First-principles data

## NbTi3O8 (Cm, #8), point defect V_Ti^0 (site 1 of 3), 36-atom simulation cell, with respect to the elemental phases
optB88-vdW results
remark: doubtful: it includes the strain energy of another functional's geometry
formation energy E_f: 6.83 eV

## CaMnF6 (C2/m), (010) surface, 8.6 Å film
DFT-LDA results
valence band maximum below the vacuum level: 7.11 eV

## Ni8CrIn7 (Fd-3m, #227), dopants far apart
DFT (PBEsol) results
remark: doubtful
pair binding energy (negative = bound): 0.072 eV

## TiCoAl (Cmcm), (001) surface, 8.0 Å film
mBEEF results
E_vac − EF: 4.26 eV

## CaSc2Pt3 (P4/mmm, #123), point defect Ni_Pt (14-fold site), 1 in every 12 substituted
BEEF-vdW results
near-Fermi-level density of states (DOS, window half-width ≈ 0.4 eV): 0.546 states/eV per atom

## Li2ZnSiS4 (I-4, #82), (100) surface, thickness t = 13.8 Å
DFT (r2SCAN) results
surface energy γ: 0.62 J m-2

## FeCo3Ga2 (P4/mmm, #123), (101) surface, thickness t = 5.4 Å
hybrid DFT (HSE06) results
magnetic moment: 1.27 μ_B/atom

## ZrAuIn2 (P4/mmm, #123)
DFT (r2SCAN) results
atomic volume: 20.6 Å^3/atom

## Y8SbTe4Se3 (R-3m), neutral C interstitial, 32-atom cell
SOGGA11 results
near-Fermi-level density of states (DOS, window half-width ≈ 0.4 eV): 0.380 states/eV per atom

## zinc metagermanate ilmenite, point defect Cr_Ge, 1 in every 8 substituted
DFT (r2SCAN) results
cell length a: 4.969 angstrom
c: 13.83 angstrom
mean distance between the dopant and its 6 nearest neighbours: 1.922 angstrom
relative change in mean atomic volume: -0.070 %

## Bi2S2Se (Immm, #71), (010) surface, thickness t = 5.5 Å
hybrid DFT (HSE06) results
computed minimum direct band gap: 1.951 eV

## Sn4As3S (Cmmm, #65)
DFT (PBEsol) results
near-Fermi-level density of states (DOS, window half-width ≈ 0.4 eV): 0.417 states/eV per atom

## Sr2Mn4SiGe3 (Amm2, #38)
DFT (r2SCAN) results
computed Eg: 0.00 eV

## Hf4CrN4 (I4/m, #87)
DFT (PBEsol) results
near-Fermi-level density of states (DOS, window half-width ≈ 0.4 eV): 0.308 states/eV per atom
spin polarization ratio near the Fermi energy: -11.39 %
maximum atom-resolved spin moment: 0.281 μ_B

## Ti2Ni2GaBi (I-42d, #122)
DFT (PBEsol) results
formation enthalpy: -0.45 eV/atom

## Sr2CuNi3Sb4 (C222, #21), point defect Pt_Ni (5-fold site), 1 in every 9 substituted
DFT (r2SCAN) results
ΔE_sub: -0.67 eV

## tetragonal SrTiO3 (I4/mcm), Pt substituting for Ti, 1 in 8
DD-PBE0 results
computed width of the largest electronic gap close to EF: 3.357 eV
computed highest occupied to lowest unoccupied eigenvalue gap: 3.357 eV
experiment: SrTiO3 (perovskite, I4/mcm): band gap = 3.25 eV (single crystal, 8 K, time-gated photoluminescence)

## Ir21Al2Cd (Immm, #71)
hybrid DFT (HSE06) results
remark: doubtful: it includes the strain energy of another functional's geometry
formation enthalpy: -0.16 eV/atom

## TiTaAl (P63/mmc, #194), (10-10) surface, thickness t = 11.8 Å
PET-OMat-S (machine-learned potential) results
surface energy γ: 2.21 J m-2

## Ge16Ru4AsP15 (P1)
hybrid DFT (HSE06) results
computed width of the largest electronic gap close to EF: 1.901 eV
computed highest occupied to lowest unoccupied eigenvalue gap: 1.901 eV

## RuPtGa2 (P4/mmm, #123), point defect V_Pt^0, calculated in a cell of 32 atoms
DFT (r2SCAN) results
near-Fermi-level density of states (DOS, window half-width ≈ 0.4 eV): 0.310 states/eV per atom

## PtPb2 (I4/mcm, #140), point defect Ag_Pb, 1 in every 16 substituted
DFT (r2SCAN) results
ΔE_sub: 0.32 eV

## Ti3Ta (Imm2, #44), (100) surface, thickness t = 4.2 Å
DFT (r2SCAN) results
E_vac − EF: 3.50 eV

## La2Co2Ge2N (C2/m, #12), (010) surface, thickness t = 9.8 Å
DFT (r2SCAN) results
E_vac − EF: 3.62 eV

## Zr4N, (110)-oriented slab, t ≈ 11 Å, outermost Zr atoms replaced with Hf
DFT (PBEsol) results
near-Fermi-level density of states (DOS, window half-width ≈ 0.2 eV): 0.962 states/eV per atom

## Mn3Co2, (001)-oriented slab, ~9 Å slab cut parallel to the {11-21} planes of the hexagonal parent structure
BEEF-vdW results
remark: doubtful
magnetic moment: 0.84 μ_B/atom

## Mg3ZnN (Pm-3m, #221)
DFT (PBEsol) results
formation enthalpy: -0.34 eV/atom

## Mg3Cd2Zn3S8 (Pm, #6), point defect In_Mg (site 3 of 3), 1 in every 6 substituted
DFT-LDA results
remark: doubtful: it includes the strain energy of another functional's geometry
ΔE_sub: 2.92 eV

## Rb2SiH5F (I4mm), neutral F vacancy, 36-atom cell, from the pure elements
DFT (r2SCAN) results
formation energy E_f: 6.08 eV

## NbV4Fe5 (P4/mmm, #123), (110) surface, thickness t = 5.9 Å
WC results
remark: doubtful
E_vac − EF: 4.31 eV

## Co10CuNi (Cm, #8)
DFT (PBEsol) results
remark: doubtful: it relaxed to a cell whose proportions differ from the given one's by over 8%
near-Fermi-level density of states (DOS, window half-width ≈ 0.4 eV): 0.990 states/eV per atom
spin polarization ratio near the Fermi energy: -51.03 %
maximum atom-resolved spin moment: 1.590 μ_B
mixing energy relative to Co5Ni and Co5Cu in the Amm2 structure: 4.912 meV atom⁻¹

## La2CrAl3 (P63/mmc, #194), (10-10) surface, thickness t = 14.8 Å
MACE-MPA-0 (machine-learned potential) results
surface energy γ: 0.84 J m-2